DFT results

| Compound | Symmetry | System | Functional | Mean atomic volume [Å^3/atom] | experiment |
|---|---|---|---|---|---|
| ZrSiC2 | P6_3mc | - | SevenNet-l3i5+D3(BJ) (machine-learned potential) | 13.5 | - |
| Ga2AlSb3 | Imm2 | - | GGA-PBEsol | 28.8 | - |
| In3GaTe2Se2 | P3m1 | -0.8% equibiaxial strain in (0001) | PBE+D3(BJ) | 30.4 | - |
| CuYCl4 | P2/m | - | PBE+D3(BJ) | 24.0 | - |
| SnGe5N8 | R-3m | at a pressure of 8 GPa | PET-MAD-S 1.6 (machine-learned potential) | 10.1 | - |
| IrNi3Ge2Si2 | Pm | +4.5% biaxial strain in the (100) plane | GGA-PBE | 14.4 | - |
| KSrNbBiO6 | F-43m | - | GGA-PBEsol | 14.4 | - |
| CdTiO3 | R3c | - | vdW-DF2 | 12.5 | CdTiO3 (Pna21): volume = 11.03 Å³/atom (diffraction) |
| HfSnS4 | Pmma | - | r²SCAN | 24.9 | - |
| Sn2PbSeTe2 | P3m1 | - | r²SCAN | 31.4 | - |
| SnGe | P-3m1 | - | DFT-LDA | 27.7 | - |
| Sn3Si4C5Ge2 | Cm | at 4.5 GPa | r²SCAN | 14.6 | - |